Calculated properties

Calculations on Zn2ScPN4 [I-4, tetragonal] (constrained to the Zn2GaPN4 lattice) with MACE-MPA-0 (machine-learned potential) yield a second-order elastic constant C44 of 87.87 GPa, a Poisson's ratio from the Hill-averaged bulk and shear moduli of 0.352, a polycrystalline P-wave velocity of 7.379 km s⁻¹, a shear sound speed (polycrystalline) of 3.524 km s⁻¹ and a θD from elastic constants of 532.0 K.
With DFT (LDA), we obtain for SrV2Al9 [P6/mmm, hexagonal] a computed band gap of 0.0 eV.
With DFT-HSE06, we obtain for HfRh4Cu2Si [P4/mmm, tetragonal] a computed band gap of 0.0 eV.
Calculations on Sr2TaNbN2O4 [P4cc, tetragonal] (under 7.5 GPa) with DFT-PBEsol yield an average electron effective mass of 0.51 m0.
With PBEsol+DMFT, we obtain for TaTiMn4B2 [Amm2] (+1.6% uniaxial strain along [100]) a maximum long-time d-shell magnetic moment in the paramagnetic phase of 0.432 μ_B, a max. d-shell μ_inst of 1.969 μ_B and a quasiparticle mass enhancement 1/Z of 1.451.
With PBEsol+U, we obtain for La2MnAlO6 [R-3, rhombohedral] a magnetization M of 0.4 μ_B/atom.
Calculations on GeSn3TeSe3 [Imma, orthorhombic] (ordered Imma structure with 50% unlike-atom pairs) with DFT-r2SCAN yield a density ρ of 6.044 g/cm³, a mean nearest-neighbour (NN) spacing of 2.974 Å, an a-axis lattice constant of 8.493 Å, a cell parameter along the b axis of 12.08 Å and a unit-cell edge length c of 8.499 Å.
With DFT-r2SCAN, we obtain for TaPt3 [Pm-3m, cubic] an electronic density of states near the Fermi level (within about 0.2 eV) of 1.220 states/eV per atom, a mean carrier speed at the Fermi energy of 2.623 10⁵ m/s, a Hill-averaged shear modulus GH of 72.30 GPa, an isotropic Young's modulus in the Voigt–Reuss–Hill (VRH) scheme of 199.9 GPa, a second-order elastic constant C11 of 388.1 GPa and a second-order elastic constant C12 of 231.7 GPa.
Calculations on Rb2KNbO4 [I-42m] with vdW-DF2 yield an average electron effective mass of 0.61 m0.
Calculations on CaBaP2Te3Se3 [P1, triclinic] with rev-vdW-DF2 yield a volume of 30 Å^3/atom.
Calculations on C2H9N4O4P [Cc, monoclinic] with PBEsol+D3 (remark: doubtful) yield a mh* (harmonic average over directions) of 5.234 m0.
With HISS, we obtain for Co3CuSn4 [P3m1, trigonal] a computed band gap of 0.0 eV.
As measured, SeO2 (P42/mbc) has a volume of 14.65 Å³/atom (173 K, diffraction). With r2SCAN+D3(BJ), we obtain for α-SeO2 a volume of 15 Å^3/atom.
Calculations on TaNbO5 [Pm, monoclinic] with HSE06@PBE yield a computed band gap of 3.6 eV.
Calculations on Hg3GeO4 [P1] (-1.5% biaxial strain in the (100) plane) with r2SCAN+D3(BJ) yield an E_strained − E_unstrained of 2.738 meV atom⁻¹ and a ⟨σ∥⟩ (tension positive) of -1.468 GPa.
With DFT-PBEsol, we obtain for ZnCuSi2O6 [R3, rhombohedral] a magnetization M of 0.1 μ_B/atom.